Computed values

compound	space group	case	method	remark	result	experiment
SnCoRu2	Fm-3m, cubic	-	SevenNet-l3i5 (machine-learned potential)	-	average volume per atom 14.7 A^3/atom	-
ordered In0.25Ga0.75Se	P3m1, trigonal	Bi_{Se} center (site 3 of 4), 1 out of 16	DFT-HSE06	-	theoretical widest gap in the density of states around EF 0.831 eV; theoretical energy of the lowest unoccupied state relative to the highest occupied state 0.000 eV	-
ordered Zr0.8Ti0.2N	R-3m, rhombohedral	S_{N} center (site 2 of 3), dopant: S, 20%	DFT-r2SCAN	-	near-Fermi-level density of states (DOS, window half-width ≈ 0.4 eV) 0.410 states/eV per atom	-
GaN	-	(10-10) film, about 14 Å thick, with B for the outermost Ga	PBE+D3	-	theoretical Eg^dir 1.972 eV	-
wurtzite GaSb	P63mc	-	HSE06@PBE	-	theoretical electronic band gap 0.68 eV	GaSb (P63mc): band gap = 0.84 eV (nanostructure, monochromated valence EELS onset)
rhombohedral Sb2Te3	R-3m	Se substituting for Te (3-fold site), 1 in 21	revTPSS	doubtful: it includes the strain energy of another functional's geometry	ΔE_sub -0.16 eV	-
Al5Ta3	Pmmm, orthorhombic	V_{Ta} (q = 0) center (next to 10 Al and 2 Ta), supercell size: 32 atoms, chemical potential limit: Ta-rich	DFT-r2SCAN	-	defect formation enthalpy ΔHf 1.12 eV	-
Si2N2O	Cmc21	(010) surface, 11.1 Å film	DFT-PBEsol	doubtful: it includes the strain energy of another functional's geometry	specific surface energy 2.16 J m⁻²	-
ThCr2Si2-type Ru2BaAs2	-	-	DFT-r2SCAN	-	near-Fermi-level density of states (DOS, window half-width ≈ 0.4 eV) 0.363 states/eV per atom	-
orthorhombic IrSi (001)	-	film thickness 9.4 Å	DFT (LDA)	-	theoretical electronic band gap 0.00 eV	-
ordered HfSe0.5S1.5	Cm, monoclinic	-	PBE+D3(BJ)	-	formation energy from the elements -1.61 eV atom⁻¹	-
ordered Ge0.25Si0.75	Amm2, orthorhombic	Ge_{i} (q = 0) center, +0.75% biaxial (11-20) strain, 32-atom supercell, Ge-rich conditions	DFT-PBEsol	doubtful	defect formation enthalpy ΔHf 2.75 eV	-